Hf₂SnSSe₅ (Cm) (+1% [010] uniaxial strain) was studied in r2SCAN+D3(BJ), where its volume equals 25.6 Å³/atom. ordered Zn₀.₇₅Cd₀.₂₅O (Pmmm) was studied in PBEsol, where its lowest optical phonon at the zone centre (negative if imaginary) equals -134.9 cm⁻¹. SrMg₂N₂ (P3̄m1) ((0001) biaxial strain, ε = +2%) was studied in r2SCAN, where its strain normal to the (0001) plane equals -1.035 %. Within PBEsol, TiAg (Pmma) (+2.4% biaxial strain in the (010) plane, other dimensions held) is found to have a density of states within about 0.2 eV of the Fermi level of 1.231 states/eV per atom, a mean Fermi velocity of 2.944 10⁵ m/s, a spin polarisation near the Fermi level of -6.15 %, a largest spin moment on one atom of 0.201 μB and a mean in-plane stress, positive in tension of 6.251 GPa. Within PET-OMat-S (machine-learned potential), TiAuAg₂ (I4/mmm) is found to have a bulk modulus of 120 GPa. Within r2SCAN, Bi2GeO5 (Cmc21) (+2% biaxial strain in the (001) plane) is found to have a volume of 15.1 Å³/atom. Measurements on unstrained Bi2GeO5 (Cmc21) find a volume of 14.46 Å³/atom (diffraction). Within WC, Li3Lu3ZnAg2 (P-6) is found to have a density of states within about 0.4 eV of the Fermi level of 0.819 states/eV per atom. ZrSeH₂ (R3m) was studied in TASK (remark: doubtful), where its mean electron mass equals 0.50 m_e.